DFT results

scheelite-type YVO4(101) slab (I4_1/a, #88), film thickness 4.6 Å | r2SCAN+rVV10 | calculated lowest direct band-gap energy E_dir 3.994 eV; vs experiment: bulk YVO4 (zircon, I41/amd): band gap = 3.8 eV (single crystal, optical absorption and reflectance)
VAl4O7 (Cmcm, #63), tantalum-for-vanadium substitution, substituted fraction x = 1/4 | HSE06 (remark: doubtful) | calculated widest band gap in the vicinity of the Fermi level 1.276 eV
RhZn2Ga (P4/mmm, #123), neutral zinc monovacancy, 32-atom supercell | HSE06 | near-Fermi-level density of states (DOS, window half-width ≈ 0.4 eV) 0.306 states/eV per atom
CsCoF3 (P63/mmc) | PBEsol+DMFT | maximum long-time d-shell magnetic moment in the paramagnetic phase 2.926 Bohr magnetons | largest equal-time local magnetic moment of any d shell 2.938 Bohr magnetons